| Crystal | Symmetry | Case | lab value | Method | Remark | Mean atomic volume [Å³ per atom] |
|---|---|---|---|---|---|---|
| NaHSe (sodium hydrogen selenide) | R3m, no. 160 | - | - | HSE03 | - | 20 |
| Tl2HfZrS4Cl2 | Pm | - | - | HISS | - | 27 |
| Sr2AgMg | Amm2, no. 38 | - | - | vdW-DF | - | 36 |
| NiAu5 | Cmmm, no. 65 | - | - | r2SCAN+rVV10 | - | 16 |
| wurtzite beryllium oxide | - | -1% (10-10) biaxial strain | unstrained BeO (P63mc): volume = 6.90 Å³/atom (diffraction) | Tersoff (force field) | - | 7 |
| WPt4Pd | Pmmm, no. 47 | - | - | r2SCAN+rVV10 | - | 15 |
| Pb5S2Se2Te | R3m, no. 160 | uniaxial [0001] strain of +2% | - | MACE-MPA-0 (machine-learned potential) | - | 30 |
| B3AlN3As | Pm, no. 6 | - | - | PBEsol | - | 10 |
| BaHOAt | C2/m | - | - | BEEF-vdW | - | 31 |
| HfNbCGa | P63mc | - | - | r2SCAN | - | 15 |
| BiSeO | I4/mmm | at 4 GPa | - | PBEsol | - | 19 |
| KIF6 (potassium hexafluoroiodate) | R-3, no. 148 | - | - | PBEsol | doubtful: two programs disagree under PBEsol | 16 |
| Ga2SeTe2 | Imm2, no. 44 | +3% (001) biaxial strain | - | r2SCAN | - | 31 |
| Al2PSb | P-4m2, no. 115 | +1% (110) biaxial strain | - | PBEsol | - | 25 |
| CoPt3O6 | Cmmm, no. 65 | - | - | MS1 | not the ground state | 11 |
| β-platinum dioxide | Pnnm, no. 58 | uniaxial [001] strain of -1.5% | - | r2SCAN | - | 11 |
| CsSnSb | R3m, no. 160 | - | - | PBEsol | - | 40 |
| Mg2Cd3Se5 | I-4m2 | - | - | r2SCAN | - | 28 |
| HfZr2Cu | P4/mmm, no. 123 | - | - | r2SCAN+SOC | - | 20 |
| WTaAl10 | P312, no. 149 | - | - | HSE06 | - | 16 |
| Ta2RhNiCu2Al2 | P-4m2, no. 115 | - | - | LDA | - | 14 |
| HfZr3P4 | Pm-3m, no. 221 | - | - | HSE06 | - | 18 |
| FePt2Ni | P4/mmm, no. 123 | - | - | HSE06 | - | 14 |
| Sn2Pb3Se2Te3 | R3m | -0.8% uniaxial strain along [1-100] | - | PBEsol0 | - | 30 |